alpha-RbC2N3 / DFT-PBEsol (remark: doubtful) / unit cell dimension c: 7.601 Å [experiment: a = 8.561, b = 6.617, c = 7.651 Å (diffraction, on the paper's own axes)]
triclinic AlMnO3 (P-1), F_O (site 2 of 3), sublattice concentration 1/18 / HSEsol (remark: doubtful) / calculated width of the largest electronic gap close to E_F: 2.215 eV
trigonal B2PSb (P3m1), (11-20) face, 8.7 Å thick / DFT-PBE / average nearest-neighbour interatomic distance: 2.005 Å / separation of the film's two opposite outermost atomic planes: 7.652 Å / minimum interatomic distance: 1.857 Å
Co2TiSnO6 (R3) / MACE-MPA-0 (machine-learned potential) / shear modulus (VRH average): 59.17 GPa / Young's modulus (Voigt–Reuss–Hill average): 158.5 GPa / ω_max(Γ) of the simulation cell: 632.4 cm^-1 / alloy formation enthalpy from the R-3 parent compounds CoTiO3 and CoSnO3: 27.33 meV atom⁻¹ / ν_H: 0.339 / isotropic aggregate V_P: 6.581 km/s
monoclinic ordered Cd0.75Zn0.25Se0.5Te0.5 (Cm), (010) face, 8.9 Å thick / HSE06@PBE / calculated energy band gap: 2.09 eV
rock-salt SrSe (Fm-3m), neutral Sr vacancy, 32-atom cell, Se-rich / PET-OMat-S (machine-learned potential) / formation energy E_f: 2.20 eV
InScYN3, (010) surface slab, film thickness ~7 Å, plane indexed on the ordered lattice / LAK / calculated minimum direct band gap: 1.924 eV
SnPtS4, sheet / DFT-PBE / VBM depth below vacuum: 6.05 eV
monoclinic SnSi5C6 (Cm), Sb_Si (site 1 of 5), sublattice concentration 1/10 / DFT-PBEsol / calculated width of the largest electronic gap close to E_F: 0.884 eV / calculated electronic gap between occupied and empty levels: 0.000 eV
SnGe2SiO8 (Cmm2), neutral O vacancy (next to 2 Ge and 1 Sn), 24-atom cell / DFT-PBEsol / mean radial displacement of the defect's first coordination shell (positive outward): -0.096 Å / maximum change in position of a host atom: 0.336 Å
Sb2SeS2, ultrathin sheet / DFT (LDA) / mixing enthalpy ΔH_mix with respect to Sb2S3 and Sb2Se3 in the same 2D structure: 2.926 meV atom⁻¹
orthorhombic VTiO4 (Pmn2_1) / DFT-PBE / D(E) averaged from about 0.4 eV below to about 0.4 eV above E_F: 0.330 states/eV per atom / spin polarization near the Fermi level: 93.66 % / maximum local spin moment: 1.108 μB
orthorhombic TiHfN (Cmmm), (010) face, 15.0 Å thick / DFT-PBE (remark: doubtful: it includes the strain energy of another functional's geometry) / surface energy σ: 2.59 J m⁻²
trigonal Pd2Si (P31m), Al_Si (site 2 of 2), sublattice concentration 1/9 / r2SCAN+rVV10 / D(E) averaged from about 0.4 eV below to about 0.4 eV above E_F: 0.245 states/eV per atom
Tl3Al2GaSe5Te (Cm) / r2SCAN+D3(BJ) / hole effective mass m_h* harmonically averaged over directions: 0.262 m_e / alloy formation enthalpy from the Cm parent compounds Tl3Ga3Se5Te and Tl3Al3Se5Te: -12.54 meV atom⁻¹
trigonal ordered Ga0.5Al0.5N (P3m1), O_N (next to 1 Al and 3 Ga), (0001)-oriented, in-plane biaxial strain of -2%, 1 of 18 sites doped / PBE+D3(BJ) / calculated width of the largest electronic gap close to E_F: 2.593 eV / calculated electronic gap between occupied and empty levels: 0.000 eV
triclinic ordered Si0.5Ge0.5CO4 (P1) / DFT (LDA) (remark: doubtful: it includes the strain energy of another functional's geometry) / heat of formation: -1.81 eV/atom
trigonal ordered Na0.5Li2.5P (P3m1) / DFT-HSE06 / calculated energy band gap: 1.56 eV
zinc-blende GaAs (F-43m), neutral As vacancy, 32-atom cell / DFT (LDA) (remark: doubtful) / net μ_spin per cell: 0.002 μB / maximum local spin moment: 0.000 μB
trigonal Ge2Si3C3Sn2 (P3m1), Li_i (q = 0), relative to the pure elements, supercell of 30 atoms / PW91 (remark: doubtful: it includes the strain energy of another functional's geometry) / formation energy E_f: 0.77 eV
Ta3Se3S (Cm) / DFT-r2SCAN (remark: doubtful: it includes the strain energy of another functional's geometry) / alloy formation enthalpy from the C2/m parent compounds Ta3S4 and Ta3Se4: 26.45 meV atom⁻¹
trigonal ordered In0.5Ga0.5As (P3m1), (11-20) face, 4.1 Å thick / DFT-r2SCAN / VBM depth below vacuum: 5.65 eV
hexagonal WSeTe (P6_3mc), ultrathin sheet, layer count 1 / DFT (LDA) (remark: doubtful) / VBM depth below vacuum: 5.76 eV
trigonal NbHfN2 (P-3m1), (11-20) face, 7.5 Å thick / DFT (LDA) / electron work function: 4.22 eV
rhombohedral InBNSb (R3m), (11-20) face, 5.4 Å thick / DFT-r2SCAN / D(E) averaged from about 0.2 eV below to about 0.2 eV above E_F: 0.289 states/eV per atom
high-pressure rhombohedral KO3Cl, (11-20) face, 8.6 Å thick / r2SCAN+D3(BJ) / VBM depth below vacuum: 6.72 eV
IrCu2Al3 (Cmmm), (100) surface, 4.2 Å film / DFT-PBEsol / D(E) averaged from about 0.2 eV below to about 0.2 eV above E_F: 0.379 states/eV per atom
triclinic ordered MgSn0.25Ge0.25Si0.5N2 (P1) / DFT-PBEsol / cell volume per atom: 11.7 Å3/atom
rhombohedral VTa2B6 (R-3m), B_i (q = 0), relative to the pure elements, supercell of 36 atoms / DFT-r2SCAN / formation energy E_f: 5.71 eV
cubic CdS (F-43m) / DFT-PBEsol / isotropic aggregate V_P: 4.192 km/s / transverse acoustic velocity v_T in polycrystalline form: 1.894 km/s / θ_D^el: 218.0 K [experiment: CdS (P63mc): longitudinal speed of sound 4.25 km/s (single crystal, low temperature, resonant Brillouin scattering); CdS (hexagonal, P63mc): Debye temperature 215 K; CdS (wurtzite, P63mc): transverse speed of sound 1.84 km/s]
K2NiF4-type PbBa2O4 / DFT-PBE / cell volume per atom: 18.5 Å3/atom [experiment: volume 17.53 Å³/atom (diffraction)]
trigonal In3AgNi (P3m1), (11-20) face, 7.0 Å thick / DFT-PBEsol (remark: doubtful: it includes the strain energy of another functional's geometry) / surface energy σ: 0.83 J m⁻²